PBEsol gives wurtzite CdS (biaxially strained by +1.5% in the (11-20) plane, cell otherwise fixed) a theoretical direct band gap of 0.948 eV. Experimentally, unstrained CdS (wurtzite, P63mc) has a band gap of 2.5 eV.
HISS gives rhombohedral Sn4MgS5 (space group R-3m, No. 166) (using the Pb4MgS5 cell parameters) (remark: doubtful) a theoretical direct band gap of 0.499 eV.
HSE06 predicts that trigonal Na2ThSb2 (space group P-3m1, No. 164) (remark: without LO-TO splitting) has a top zone-centre optical mode of 177 1/cm.
PBEsol gives Al4PAs3 (space group R3m) a V/N of 22 Å³ per atom.
GFN1-xTB (tight binding) gives orthorhombic ordered In0.25Ga0.75P0.75As0.25 (space group Amm2, No. 38) a lowest zone-center optical phonon frequency (negative if imaginary) of 49.37 1/cm.
r²SCANh predicts that GaAs has a theoretical direct band gap of 1.557 eV. In experiments on it, the band gap is 1.42 eV (zincblende, 300 K, spectroscopic ellipsometry).
rVV10 predicts that rhombohedral Sc4Te3 (space group R-3m, No. 166) has a bulk modulus B0 of 58 GPa.
r²SCAN+SOC predicts that monoclinic Tl2In3P3S3 (space group Pm, No. 6) has a formation energy of -0.3 eV/atom.
DD-PBE0 gives monoclinic CuAlTe2 (space group Pm, No. 6) (external pressure of 1.5 GPa) a theoretical bandgap of 1.2 eV. In the lab, CuAlTe2 (chalcopyrite, I-42d) at ambient pressure shows a band gap of 2.06 eV (300 K).
HSE06 gives KAuO (space group I4/mmm) a V/N of 22 Å³ per atom.
PET-OMat-S (machine-learned potential) gives monoclinic Hg3Zn3S4Te2 (space group Cm, No. 8) a V/N of 27 Å³ per atom.
PET-MAD-S 1.6 (machine-learned potential) predicts that monoclinic AlInGaBSbAs3 (space group Pm, No. 6) has a bulk modulus B0 of 68 GPa.
BLYP gives rhombohedral ordered Hg0.75Mg0.25Se0.5Te0.5 (space group R3m, No. 160) (remark: doubtful: it includes the strain energy of another functional's geometry) a formation energy of -0.3 eV/atom.
PBEsol predicts that cubic Zn3NF3 (space group Pm-3m, No. 221) has a static k value of 16.
MACE-MPA-0 (machine-learned potential) gives orthorhombic CaNi2PtAl2 (space group Cmmm, No. 65) a vt (polycrystal) of 2.939 km/s and a θD from elastic constants of 384.2 K.
Stillinger-Weber (force field) gives monoclinic ordered CdS0.5Se0.25Te0.25 (space group Cm, No. 8) a V/N of 28 Å³ per atom.
r2SCAN predicts that tetragonal ordered Sn0.3Si0.7 (space group I-4m2, No. 119) (remark: doubtful: the average over energy may be far from the value at the Fermi level itself, and can even change the other way) has a density of states within about 0.2 eV of the Fermi energy of 0.115 states/eV per atom.
PBEsol predicts that tetragonal ordered Mg0.2Zn0.8S0.2Se0.8 (space group I-4m2, No. 119) has a static k value of 9.
PBEsol gives PbSiGe6 (space group I-4) (+3% biaxial strain in the (001) plane, other dimensions held) a density of states within about 0.2 eV of the Fermi energy of 0.058 states/eV per atom, an energy difference ΔE with respect to the unstrained lattice of 18.02 meV atom⁻¹ and a mean in-plane stress (negative in compression) of 3.663 GPa.
PET-MAD-S 1.6 (machine-learned potential) gives hexagonal Sc2N (space group P63mc, No. 186) (biaxial ε∥ = +2.4%, (11-20) plane) a lowest zone-center optical phonon frequency (negative if imaginary) of 59.56 1/cm.
PBEsol predicts that orthorhombic Nb2MoAl (space group Ama2, No. 40) has a theoretical bandgap of 0.0 eV.
PBEsol predicts that rhombohedral YCuSTe (space group R-3m, No. 166) has a direction-averaged hole mass mh (harmonic mean) of 0.438 m₀.
r²SCAN+SOC predicts that tetragonal LaPtGe3 (space group I4mm, No. 107) (+3% strain applied along the [001] axis) has a V/N of 21 Å³ per atom.
r²SCAN-L gives rock-salt ZrN (space group Fm-3m) (+2.4% uniaxial strain along [001]) a density of states within about 0.2 eV of the Fermi energy of 0.351 states/eV per atom, a mean Fermi velocity ⟨vF⟩ of 9.576 10⁵ m/s, a directionally averaged bare plasma frequency of 8.553 eV, a bare in-plane plasma frequency ωp,ab of 8.652 eV, a bare c-axis plasma frequency ωp,c of 8.352 eV and an orientation-averaged ρλ product of 6.769 10⁻¹⁶ Ω m². As measured, ZrN (Fm-3m) has a plasma energy of 8.08 eV (film, Drude-Lorentz fit to a published dielectric function), a plasma energy of 7.66 eV (film, 295 K, Drude-Lorentz fit to published optical spectra) and a plasma energy of 7.35 eV (film, 295 K, Drude-Lorentz fit to published optical spectra).